First-principles data

Compound & Space group & System & Functional & Remark & Result & expt. \\
\hline
Zr₃HfN₄ & Pmm2 & - & GGA-PBEsol & without LO-TO splitting & highest Γ-point phonon frequency 648 cm⁻¹ & - \\
LaCoPoO₆ & P312 & - & HISS & - & computed electronic band gap 3.66 eV & - \\
CaMg₃H₄N₄ & P2 & - & vdW-DF-cx & - & computed electronic band gap 2.05 eV & - \\
TlCdRhI₆ & P312 & - & r2SCAN meta-GGA & - & electron band mass 0.71 m0 & - \\
Ag₆N₂O₆SeS & R3 & - & PBE0+SOC & - & computed electronic band gap 3.08 eV & - \\
D022 VNi3 & I4/mmm & -0.75% biaxial strain in the (001) plane & r2SCAN meta-GGA & - & lattice parameter along the a axis 3.464 Å; length of lattice vector c 7.188 Å; ρ_calc 8.742 g/cm³; mean nearest-neighbor separation 2.449 Å; minimum first-shell coordination distance d_min of Ni 2.449 Å; longest Ni–X distance (X = first-shell neighbor) 2.496 Å & unstrained VNi3 (I4/mmm): a = 3.522, c = 7.184 Å (diffraction) \\
InGa₂PAs₂ & I4̄m2 & - & HSE06 hybrid DFT & - & cell volume per atom 23.8 Å3/atom & - \\
K₂PbBr₄ & C2/m & - & TPSS & - & computed smallest direct gap 3.155 eV & - \\
MgZn4O5 & I-4 & - & SevenNet-l3i5 (machine-learned potential) & - & formation energy from the elements -1.67 eV atom⁻¹ & - \\
VIrPd & P6₃/mmc & on the lattice of VIrCo & r2SCAN meta-GGA & - & mean nearest-neighbor separation 2.425 Å; average of the 11 shortest interatomic distances from the Pd site 2.568 Å & - \\
SrMg₅Bi₄ & P3̄m1 & - & r2SCAN meta-GGA & - & c13 19.76 GPa; c33 71.81 GPa; c44 15.58 GPa; νH 0.300; longitudinal sound speed in the polycrystalline material 3.299 km/s; S-wave velocity of the polycrystalline material 1.764 km/s & - \\
wurtzite LiF & P63mc & - & GGA-PBEsol & - & lowest zone-center optical phonon frequency (negative if imaginary) 146.6 cm⁻¹; directionally averaged lattice thermal conductivity κL at room temperature 28.23 W/(m·K); lattice contribution to the thermal conductivity normal to the c axis at room temperature 25.88 W/(m·K); κL along the c axis at room temperature 32.93 W/(m·K); average lattice thermal conductivity of the isotopically pure crystal at room temperature 28.44 W/(m·K) & LiF (Fm-3m): thermal conductivity 0.1 W/(cm K) (273 K, lattice part, isotopically pure 7Li), thermal conductivity 10 W/(m K) (273 K, isotopically pure 7Li) \\
MnGeF6 & P-1 & - & HSE06 hybrid DFT & - & computed electronic band gap 5.17 eV & - \\
Sr₄Ga₆O₁₂Te & I4̄3m & - & HSE06 hybrid DFT & - & computed smallest direct gap 3.199 eV & - \\
Mo₂CSi & Pmm2 & - & rMS-RPBEl & - & formation energy from the elements 0.04 eV atom⁻¹ & - \\
SrCuZn2Ga & Imm2 & - & PET-MAD-S 1.6 (machine-learned potential) & - & formation energy from the elements -0.29 eV atom⁻¹ & - \\